DFT results

Li2BaSiO4 (space group I-42m) / DFT-HSE06 (remark: doubtful) / hole effective mass (harmonic mean over directions) 1.179 m0
Ir2Ni (space group P-3m1), (11-20) in-plane biaxial strain of -0.75% / r²SCAN+rVV10 / D(E) averaged from about 0.2 eV below to about 0.2 eV above E_F 1.132 states/eV per atom / Fermi velocity averaged over the Fermi surface 4.428 10⁵ m/s / E_strain 3.134 meV atom⁻¹ / mean biaxial stress (tension positive) -5.194 GPa
Y2BiO2 (space group I4/mmm), +2.4% uniaxial strain along [100] / DFT-r2SCAN / c 13.46 Å / mass per unit volume 6.849 g/cm^3 / nearest-neighbor distance averaged over all atoms 2.481 Å / shortest bond length from O to its first coordination sphere 2.210 Å / distance from oxygen to the furthest atom in its first coordination sphere 2.248 Å / mean ε_trans -0.900 %; vs observed: unstrained Y2BiO2 (ThCr2Si2 type, I4/mmm): a = 3.873, c = 13.264 Å (polycrystal, nominal O content x = 1.6, excess interstitial O, powder XRD Rietveld)
Ca5In4Sn (space group P4/mmm) / MACE-MPA-0 (machine-learned potential) / formation energy per atom -0.51 eV atom⁻¹
ScMnCl5 (space group C2/c) / DFT-r2SCAN (remark: without LO-TO splitting) / highest Γ-point phonon frequency 342 cm⁻¹
InAl5PAs5 (space group P3m1) / SevenNet-0 (machine-learned potential) / volume 24.0 Å3/atom
Au3CoIn2 (space group P3m1) / DFT-PBEsol / D(E) averaged from about 0.2 eV below to about 0.2 eV above E_F 0.628 states/eV per atom / DOS spin polarization near E_F -39.66 % / maximum spin magnetic moment on a single atom 1.471 μB
Ba2NiGe2O7 (space group P-42_1m) / DFT-HSE06 / maximum spin magnetic moment on a single atom 1.734 μB
N (space group P63/mmc), at 0.5 GPa / rev-vdW-DF2 (remark: doubtful: two programs disagree under rev-vdW-DF2) / hole effective mass (harmonic mean over directions) 2.890 m0
Nb4Mn4Ni4GaSi3 (space group P-43m) / DFT-PBEsol (remark: without LO-TO splitting) / highest Γ-point phonon frequency 312 cm⁻¹
C12F8N4O2 (space group C2/m) / HISS / calculated VBM–CBM gap 2.55 eV
Ba3V2O7 (space group I4/mmm), opposite spins on successive (100) layers / DFT-PBEsol / calculated VBM–CBM gap 0.00 eV
MgV2O5 (space group Cmcm), +1.12% shear, axes [001] and [100] / DFT-r2SCAN / nearest-neighbor distance averaged over all atoms 1.804 Å / shortest bond length from V to its first coordination sphere 1.633 Å / distance from vanadium to the furthest atom in its first coordination sphere 1.633 Å
IrRh4 (space group I4/m) / vdW-DF3-opt2 / formation energy per atom -0.01 eV atom⁻¹
Rh7Ag (space group Fm-3m), (001) in-plane biaxial strain of +2.4% / DFT-HSE06 / volume 14.2 Å3/atom
C8H5ClN4 (space group P-1), (001) in-plane biaxial strain of +1% / r²SCAN+D3(BJ) / lattice parameter a 3.728 Å / lattice parameter b 9.973 Å / c 11.21 Å / mass per unit volume 1.592 g/cm^3 / nearest-neighbor distance averaged over all atoms 1.219 Å / shortest bond length from C to its first coordination sphere 1.081 Å; vs observed: C8H5ClN4 (P-1): a = 3.755, b = 10.098, c = 11.314 Å (187 K, X-ray diffraction, on the paper's own axes)
Ru4CuAl3 (space group P4/mmm) / mBEEF / volume 12.9 Å3/atom
MgGaF5 (space group P-1) / PET-MAD-S 1.6 (machine-learned potential) / G_H 29.97 GPa / Young's modulus E in the Hill approximation 71.90 GPa / isotropic Poisson ratio (VRH) 0.200 / polycrystalline longitudinal elastic wave velocity v_l 4.651 km s⁻¹ / polycrystalline transverse sound velocity 2.850 km s⁻¹ / Debye temperature from elastic constants 407.4 K
bcc Nb / rev-vdW-DF2 / reflectance R at λ = 589 nm 56.12 % / index of refraction at 589 nm 3.280 / k at 589 nm 3.403 / index of refraction at 193 nm 0.699 / k at 193 nm 2.750; vs observed: refractive index = 3 (at 632.8 nm, ellipsometry)
Ca4RhAl3 (space group Pmm2), on the lattice of Ca4RhGa3 / r²SCAN-L / D(E) averaged from about 0.2 eV below to about 0.2 eV above E_F 0.604 states/eV per atom
inverse Heusler Fe2CoSi (space group F-43m) / DFT-PBEsol / atomic orbital magnetic moment (most magnetic element) 0.030 μB
Ba2BiTaO6 (space group C2/m) / WC / calculated VBM–CBM gap 2.37 eV; vs observed: Ba2BiTaO6 (R-3): band gap = 3.2 eV (film, 40 nm, optical absorption)
ordered In0.5Ga0.25Al0.25P (space group R3m), +1.6% biaxial strain in (0001), no Poisson relaxation / DFT-r2SCAN / nearest-neighbor distance averaged over all atoms 2.445 Å / shortest bond length from Al to its first coordination sphere 2.366 Å / distance from aluminum to the furthest atom in its first coordination sphere 2.460 Å
LiFeBr2I2 (space group C2), (001) in-plane biaxial strain of -0.75% / DFT-HSE06 / volume 39.0 Å3/atom
BrI (space group Cmcm), (001) in-plane biaxial strain of -3% / r²SCAN+D3(BJ) / volume 36.0 Å3/atom
Ca2MgAsN (space group P4/mmm) / optB86b-vdW / volume 19.1 Å3/atom
C16H22N2O4S (space group P1) / PBEsol+D3 / effective mass of electrons 2.20 m0
WS2 (space group P-6m2), (0001) in-plane biaxial strain of -0.75% / rev-vdW-DF2 / effective mass of electrons 0.53 m0
ordered In0.2Al0.8N (space group Imm2) / DFT-PBEsol / effective mass of electrons 0.28 m0
Pt7Cu (space group Fm-3m) / DFT-PBEsol / volume 14.6 Å3/atom; vs observed: volume = 14.77 Å³/atom (diffraction)
NaCaLuH6 (space group P-6), (11-20) in-plane biaxial strain of +0.8% / r²SCAN+rVV10 (remark: doubtful) / effective mass of electrons 1.05 m0
CoPtAl2 (space group P2_1) / PET-OMat-S (machine-learned potential) / volume 13.6 Å3/atom